DFT results

Q: What does HSEsol give for ordered CoGe₀.₂₅Si₀.₇₅ (R3) ((0001) in-plane biaxial strain of +1.5%)?
A: The calculated band gap is 0.00 eV.

Task: estimate the PBE0 result for NaY2CuS4 (Cmcm) (-0.75% uniaxial strain along [001]).
Answer: calculated band gap 2.55 eV

In the lab, TiO2 (anatase, I41/amd) shows a band gap of 3.2 eV.
Q: What does PBE0 give for titanium(IV) oxide (P3₂21)?
A: The calculated band gap is 5.81 eV.

Task: estimate the HSE06@PBE result for W4SeS7 (R3m) (+1% biaxial strain in the (0001) plane, other dimensions held).
Answer: calculated band gap 1.38 eV

Q: What does RPBE give for In₂Al₂P₃As (R3m)?
A: The calculated band gap is 1.49 eV.

Task: estimate the LDA result for TaNbVN₃ (P3m1) (uniaxial strain ε = +3% along [0001]).
Answer: calculated band gap 0.00 eV

In experiments on unstrained ZrO2 (P21/c), the band gap is 5.5 eV.
Task: estimate the HSE06@PBE result for rutile-type zirconium oxide (P4₂/mnm) ((100) in-plane biaxial strain of +1.2%).
Answer: calculated band gap 5.44 eV

Task: estimate the HSE06+D3(BJ) result for GeSi₆C₇ (R3m) (uniaxial strain ε = -0.5% along [11-20]).
Answer: calculated band gap 2.52 eV

Task: estimate the PBEsol result for Zr₄GaAlC₂ (P-6m2).
Answer: calculated band gap 0.00 eV

Task: estimate the PBE result for aluminum orthoniobate (Cmmm) (uniaxial strain ε = +3% along [001]).
Answer: calculated band gap 1.60 eV

Task: estimate the HSE03 result for ordered Sn₀.₂₅Ge₀.₇₅O (Pm).
Answer: calculated band gap 1.43 eV

Task: estimate the r2SCAN result for ordered In₀.₈Al₀.₂Sb (R3m).
Answer: calculated band gap 0.41 eV

Q: What does PBE0@PBE give for Cs₃LuCl₃Br₃ (R3m) (external pressure of 1 GPa)?
A: The calculated band gap is 6.47 eV.

Q: What does GW (G0W0 from PBEsol) give for GaBP₂ (P-4m2)?
A: The calculated band gap is 1.10 eV.

Task: estimate the HSE06@PBE result for NaGaSe2 (I4/mcm).
Answer: calculated band gap 2.43 eV

Task: estimate the HSE06 result for HfSi₃O₈ (C2) (in the GeSi₃O₈ lattice).
Answer: calculated band gap 6.99 eV

Q: What does PBE0 give for GaAl6P7 (Cm) (-1% biaxial strain in the (010) plane)?
A: The calculated band gap is 2.83 eV.

As measured, unstrained C (diamond, Fd-3m) has a band gap of 5.45 eV (298 K).
Q: What does PBE give for diamond (carbon) (+5.4% shear deformation between [110] and [001])?
A: The calculated band gap is 3.88 eV.

Q: What does PBEsol give for KSc₂AgTe₄ (P2/m)?
A: The calculated band gap is 0.36 eV.

In the lab, unstrained Ga2O3 (β, C2/m) shows a band gap of 4.6 eV.
Task: estimate the HSE06@PBE result for monoclinic gallia (uniaxial strain ε = +3% along [010]).
Answer: calculated band gap 3.51 eV

Task: estimate the HSE06@PBE result for ordered Ge₀.₄Si₀.₆ (C2/m) ((001) in-plane biaxial strain of -2%).
Answer: calculated band gap 0.81 eV

Q: What does MS2 give for Hf₂P (P-62m) ((0001) in-plane biaxial strain of -3%)?
A: The calculated band gap is 0.00 eV.

Q: What does PBEsol give for HfZrSi₂O₈ (I-4m2)?
A: The calculated band gap is 4.61 eV.

Task: estimate the PBEsol result for NaLaAg₂Zn₂ (Cm) (uniaxial strain ε = +1.6% along [010]).
Answer: calculated band gap 0.00 eV

Q: What does PBE+D3(BJ) give for ZrPCl (P3m1) ((0001) in-plane biaxial strain of +0.8%)?
A: The calculated band gap is 1.79 eV.

Q: What does r2SCAN+D3(BJ) give for Cd₆HgTe₇ (R3m)?
A: The calculated band gap is 0.60 eV.

Task: estimate the PBEsol result for SnPtCo2O4 (C2/m) (+0.8% biaxial strain in the (001) plane).
Answer: calculated band gap 0.00 eV

Task: estimate the r2SCAN+rVV10 result for Al3BSb4 (P-43m) (-1% uniaxial strain along [001]) (remark: doubtful: the gap is so narrow that the bands may be crossed or inverted).
Answer: calculated band gap 0.12 eV

Q: What does HSE06@PBE give for Pb₃Hg₃Sb₂WO₁₄ (P321)?
A: The calculated band gap is 2.99 eV.

Task: estimate the GW (G0W0 from PBE) result for YAlO3 (Cc).
Answer: calculated band gap 5.55 eV

Q: What does PBE+D3(BJ) give for BaNCSCl (P2₁/m)?
A: The calculated band gap is 4.13 eV.

Q: What does PBEsol give for CrB-type calcium monosilicide (external pressure of 8 GPa)?
A: The calculated band gap is 0.00 eV.